rhombohedral Y2LaS4 (space group R-3m, no. 166) by r2SCAN+rVV10 → volume 25.3 A^3/atom
monoclinic vanadium trioxide by hybrid DFT (HSE06) → volume 10.1 A^3/atom; vs measured: volume 10.01 Å³/atom (diffraction)